Q: What does r2SCAN+rVV10 give for Rb2PuBr2Cl4 [C2/m]?
A: The formation energy is -2.14 eV per atom.

Q: What does DFT-r2SCAN give for BaSr2Pd2 [P4/mbm]?
A: The formation energy is -0.47 eV per atom.

Q: What does r2SCAN+rVV10 give for Rb2Pb3Cl8 [C2/m]?
A: The formation energy is -1.67 eV per atom.

Q: What does DFT-r2SCAN give for CsH2BrF8 [C2/m]?
A: The formation energy is -1.58 eV per atom.

Q: What does r2SCAN+U+rVV10 give for MnScCl5 [C2/c]?
A: The formation energy is -2.00 eV per atom.

Task: estimate the r2SCAN+U+rVV10 result for Cs4NaMn3Br12 [Im-3m].
Answer: formation energy -1.61 eV per atom

Task: estimate the DFT-r2SCAN result for LiCo5Se8 [F-43m].
Answer: formation energy -0.44 eV per atom

Q: What does r2SCAN+rVV10 give for La5Ge2P2 [Cmce]?
A: The formation energy is -1.27 eV per atom.

Task: estimate the r2SCAN+rVV10 result for RbCeCuSe3 [Cmcm].
Answer: formation energy -1.47 eV per atom

Task: estimate the DFT-r2SCAN result for RbSb2(PO4)(SO4)2 [P-1].
Answer: formation energy -1.76 eV per atom

Task: estimate the DFT-r2SCAN result for BaCa2La [R3m].
Answer: formation energy 0.06 eV per atom

Task: estimate the DFT-r2SCAN result for YCuSnSe2S [Cmcm].
Answer: formation energy -1.11 eV per atom

Task: estimate the DFT-r2SCAN result for Ca3(SeO4)(TeO3)2 [P21].
Answer: formation energy -2.02 eV per atom

Task: estimate the DFT-r2SCAN result for CaEuZn2Ge2 [P-3m1].
Answer: formation energy -0.64 eV per atom

Q: What does DFT-r2SCAN give for MnV4S8 [F-43m]?
A: The formation energy is -1.15 eV per atom.

Task: estimate the r2SCAN+rVV10 result for Mn4CrTe8 [C2/m].
Answer: formation energy -0.45 eV per atom

Task: estimate the DFT-r2SCAN result for CaMnCuC [P4/nmm].
Answer: formation energy -0.03 eV per atom

Q: What does DFT-r2SCAN give for YNpGe2O8 [I-4m2]?
A: The formation energy is -2.68 eV per atom.

Q: What does r2SCAN+rVV10 give for CsBSe3 [P21/c]?
A: The formation energy is -0.71 eV per atom.

Task: estimate the DFT-r2SCAN result for La2GdSbO7 [Imma].
Answer: formation energy -3.15 eV per atom

Q: What does r2SCAN+rVV10 give for C24H30Ho2O18P6 [P-1]?
A: The formation energy is -0.94 eV per atom.

Task: estimate the DFT-r2SCAN result for Co2GaAl [Fm-3m].
Answer: formation energy -0.36 eV per atom

Task: estimate the DFT-r2SCAN result for AmCl3 [P63/m].
Answer: formation energy -2.32 eV per atom
In experiments on AmCl3 (P63/m), the formation enthalpy is -978 kJ/mol, or -2.534 eV/atom (solution calorimetry).

Q: What does DFT-r2SCAN give for Ti2N2S [P63/mmc]?
A: The formation energy is -1.61 eV per atom.